DFT results

When Ga2AgS3Br [No. 8] is calculated with DFT (r2SCAN), the electron effective mass is 0.26 m0.
We ran DFT-PBEsol on A15 PtNb3 and found that its formation energy from the elements is -0.43 eV per atom.
When Ta2MoHfO8 [No. 10] ((2,2) superlattice) is calculated with DFT (LDA) (remark: doubtful: it includes the strain energy of another functional's geometry), the formation energy from the elements is -2.86 eV per atom.
When TiZrSi2O8 [No. 51] ((2,2) superlattice) is calculated with hybrid DFT (HSE06), the hole effective mass (harmonic mean over directions) is 2.126 m0.
When ordered Si0.5Ge0.5S2 [No. 7] ((2,2) superlattice) is calculated with DFT (r2SCAN), the ρ_calc is 2.732 g/cm^3, the average nearest-neighbor distance is 2.162 angstrom, the cell length a is 5.938 angstrom, the unit-cell parameter b is 7.943 angstrom, the length of lattice vector c is 5.936 angstrom and the lattice parameter β (conventional cell) is 96.14 °.
We ran WC on SrPt2SnSi [P4/nmm] (remark: doubtful: it includes the strain energy of another functional's geometry) and found that its formation energy from the elements is -0.89 eV per atom.
When La2Se3 [P21/m] is calculated with GW (G0W0@r2SCAN), the threshold energy for strong absorption (10 per micrometer) is 2.958 eV, the power reflection coefficient at 589 nm is 26.50 %, the RI at 589 nm is 3.120, the extinction coefficient at 589 nm is 0.065, the RI at 193 nm is 2.186 and the extinction coefficient at 193 nm is 2.239.
When GaPdNiBa [No. 10] ((1,1) superlattice) is calculated with DFT (r2SCAN), the ρ_calc is 6.888 g/cm^3, the average nearest-neighbor distance is 2.653 angstrom, the unit-cell parameter b is 4.312 angstrom, the length of lattice vector c is 7.489 angstrom, the lattice parameter β (conventional cell) is 113.7 ° and the average distance from Pd to its 6 nearest neighbors is 2.595 angstrom.
When molybdenum trioxide [No. 173] is calculated with DFT (LDA) (remark: doubtful: it includes the strain energy of another functional's geometry), the formation energy from the elements is -2.25 eV per atom. Measurements on MoO3 (molybdite, Pnma) find a formation enthalpy of -745.2 kJ/mol (298 K).
When ScLuCs2Te4 [No. 166] ((1,1) superlattice) is calculated with DFT-PBEsol, the formation energy from the elements is -1.28 eV per atom.
When Sn2Ca6O [No. 164] is calculated with DFT-PBEsol, the elastic modulus C44 is 20.38 GPa, the Hill-averaged Poisson ratio is 0.218, the longitudinal wave velocity of the polycrystalline aggregate is 4.708 km s⁻¹, the S-wave velocity of the polycrystalline material is 2.828 km s⁻¹ and the elastic-constant Debye temperature T_D is 316.0 K.
We ran PET-OMat-S+D3(BJ) (machine-learned potential) on a sheet of CaMgSbI (two layers, parallel, I over Ca) and found that its interlayer binding energy E_b of the two sheets is 0.203 J m-2.
When Sc2NiPd [P4/mmm] (3 + 3 superlattice) is calculated with DFT-PBEsol, the ρ_calc is 6.464 g/cm^3, the average nearest-neighbor distance is 2.762 angstrom, the cell length a is 3.195 angstrom, the length of lattice vector c is 19.25 angstrom, the average distance from Pd to its 8 nearest neighbors is 2.812 angstrom and the average distance from Ni to its 8 nearest neighbors is 2.731 angstrom.
When AgCuRb4P2 [No. 38] ((2,2) superlattice) is calculated with hybrid DFT (HSE06), the average distance from Cu to its 2 nearest neighbors is 2.262 angstrom.
We ran DFT-PBEsol on Sn4Pd [No. 68] and found that its formation energy from the elements is -0.30 eV per atom. In experiments on it, the formation enthalpy is -135 kJ/mol.
When Rb3Cs3TeSe5 [No. 157] ((2,2) superlattice) is calculated with DFT (r2SCAN), the formation energy from the elements is -1.10 eV per atom.
When NiCoMn2Si2 [No. 26] ((1,1) superlattice) is calculated with DFT-PBEsol, the DOS near E_F (about ±0.4 eV) is 0.685 states/eV per atom, the spin polarisation near the Fermi level is -14.28 % and the largest local magnetic moment (spin contribution) is 2.567 μ_B.
When Mg2PtCu3 [R-3m] is calculated with r2SCAN+rVV10, the DOS near E_F (about ±0.4 eV) is 0.282 states/eV per atom.
We ran PBEsol+SOC on HfNbMn2 [P4/mmm] and found that its computed VBM–CBM gap is 0.00 eV.
We ran SevenNet-l3i5 (machine-learned potential) on SrPbBr [R-3m] and found that its modulus of rigidity (Hill average) is 5.26 GPa, its E_VRH is 14.81 GPa, its elastic modulus C11 is 39.92 GPa, its elastic modulus C12 is 31.80 GPa, its elastic modulus C13 is 22.02 GPa and its elastic modulus C33 is 25.43 GPa.
When Sr2BiBr [R-3m] is calculated with PET-OMat-S (machine-learned potential), the formation energy from the elements is -1.39 eV per atom.
We ran DFT (r2SCAN) on Mo2MnMgO8 [No. 3] ((1,1) superlattice) and found that its ρ_calc is 5.004 g/cm^3, its average nearest-neighbor distance is 1.867 angstrom, its cell length a is 4.714 angstrom, its unit-cell parameter b is 5.710 angstrom, its length of lattice vector c is 4.921 angstrom and its lattice parameter β (conventional cell) is 90.25 °.
When indium(I) sulfide [No. 166] is calculated with hybrid DFT (HSE06), the computed VBM–CBM gap is 0.00 eV.
We ran DFT (r2SCAN) on Mo2Re2TaTi [No. 44] ((1,1) superlattice) and found that its ρ_calc is 13.27 g/cm^3, its average nearest-neighbor distance is 2.734 angstrom, its cell length a is 5.164 angstrom, its unit-cell parameter b is 5.243 angstrom, its length of lattice vector c is 7.334 angstrom and its average distance from Re to its 6 nearest neighbors is 2.605 angstrom.